DFT results

When Gd3Ga5O12 (space group Ia-3d) is calculated with DFT-PBE, the elastic tensor component C<sub>33</sub> is 246 GPa, the elastic tensor component C<sub>44</sub> is 80.0 GPa and the elastic tensor component C<sub>66</sub> is 80.0 GPa. In the lab, it shows a C44 of 90.3 GPa (garnet, single crystal, 293 K).
We ran DFT (LDA) on CsCl-type cesium bromide (space group Pm-3m) and found that its elastic tensor component C<sub>33</sub> is 36.8 GPa, its elastic tensor component C<sub>44</sub> is 12.5 GPa and its elastic tensor component C<sub>66</sub> is 12.5 GPa. Measurements on it find a C44 of 7.5 GPa (single crystal, 293 K, ultrasonic).
We ran DFT-PBEsol on rocksalt sodium bromide and found that its elastic tensor component C<sub>33</sub> is 45.5 GPa, its elastic tensor component C<sub>44</sub> is 9.3 GPa and its elastic tensor component C<sub>66</sub> is 9.3 GPa. As measured, it has a C44 of 9.98 GPa (cubic, single crystal, 300 K).
We ran DFT-HSE06 on mullite-type PbAlO(BO<sub>3</sub>) and found that its elastic tensor component C<sub>33</sub> is 141 GPa, its elastic tensor component C<sub>44</sub> is 87.0 GPa and its elastic tensor component C<sub>66</sub> is 60.9 GPa.
We ran r2SCAN+D4 on NdB6 (space group Pm-3m) and found that its elastic tensor component C<sub>33</sub> is 494 GPa, its elastic tensor component C<sub>44</sub> is 75.9 GPa and its elastic tensor component C<sub>66</sub> is 75.9 GPa. In experiments on it, the C44 is 59 GPa (single crystal, 200 K, ultrasonic).
We ran HSEsol on siderite (iron carbonate) and found that its elastic tensor component C<sub>33</sub> is 151 GPa, its elastic tensor component C<sub>44</sub> is 43.5 GPa and its elastic tensor component C<sub>66</sub> is 58.6 GPa. In experiments on it, the C33 is 125 GPa (by Brillouin spectroscopy), the C44 is 41 GPa (by Brillouin spectroscopy) and the C66 is 59 GPa (give or take 3, by Brillouin spectroscopy).
When cubic W (tungsten) (space group Im-3m) is calculated with rev-vdW-DF2, the elastic tensor component C<sub>33</sub> is 536 GPa, the elastic tensor component C<sub>44</sub> is 146 GPa and the elastic tensor component C<sub>66</sub> is 146 GPa. Experiment gives it a C44 of 161 GPa (cubic, single crystal, 298 K, adiabatic).
When face-centered cubic gold is calculated with BLYP, the elastic tensor component C<sub>33</sub> is 110 GPa, the elastic tensor component C<sub>44</sub> is 7.7 GPa and the elastic tensor component C<sub>66</sub> is 7.7 GPa. In the lab, it shows a C44 of 42 GPa (fcc).
We ran DFT-PBE on cubic Cs<sub>2</sub>AgBiBr<sub>6</sub> (cesium silver bismuth bromide) (space group Fm-3m) and found that its elastic tensor component C<sub>33</sub> is 31.5 GPa, its elastic tensor component C<sub>44</sub> is 6.6 GPa and its elastic tensor component C<sub>66</sub> is 6.6 GPa. As measured, it has a C44 of 10.1 GPa (single crystal, 293 K, Brillouin light scattering).
We ran DFT-HSE06 on spinel MnFe2O4 (space group Fd-3m) and found that its elastic tensor component C<sub>33</sub> is 234 GPa, its elastic tensor component C<sub>44</sub> is 89.3 GPa and its elastic tensor component C<sub>66</sub> is 89.3 GPa.
We ran HSE06+D3 on Cs2CuCl4 (space group Pnma) and found that its elastic tensor component C<sub>33</sub> is 27.1 GPa, its elastic tensor component C<sub>44</sub> is 0.8 GPa and its elastic tensor component C<sub>66</sub> is 4.5 GPa.
When pyrite-type platinum diantimonide is calculated with vdW-DF2, the elastic tensor component C<sub>33</sub> is 146 GPa, the elastic tensor component C<sub>44</sub> is 29.3 GPa and the elastic tensor component C<sub>66</sub> is 29.3 GPa. In experiments on PtSb2 (Pa-3), the C44 is 59 GPa (pyrite, single crystal, 298 K, ultrasonic pulse-echo).
When diopside (CaMgSi2O6) (space group C2/c) is calculated with optB86b-vdW, the elastic tensor component C<sub>33</sub> is 261 GPa, the elastic tensor component C<sub>44</sub> is 78.7 GPa and the elastic tensor component C<sub>66</sub> is 75.2 GPa.
When cubic cobalt(II,III) oxide is calculated with BLYP, the elastic tensor component C<sub>33</sub> is 284 GPa, the elastic tensor component C<sub>44</sub> is 96.6 GPa and the elastic tensor component C<sub>66</sub> is 96.6 GPa.
When monoclinic zinc tungstate is calculated with r2SCAN+D3, the elastic tensor component C<sub>33</sub> is 306 GPa, the elastic tensor component C<sub>44</sub> is 70.4 GPa and the elastic tensor component C<sub>66</sub> is 30.7 GPa.
We ran HSEsol on AlB2-type chromium diboride and found that its elastic tensor component C<sub>33</sub> is 418 GPa, its elastic tensor component C<sub>44</sub> is 185 GPa and its elastic tensor component C<sub>66</sub> is 279 GPa. Experiment gives it a C33 of 343.3 GPa (single crystal, 300 K, rectangular parallelepiped resonance), a C44 of 143.1 GPa (single crystal, 300 K, rectangular parallelepiped resonance) and a C66 of 233.2 GPa (single crystal, 300 K, rectangular parallelepiped resonance).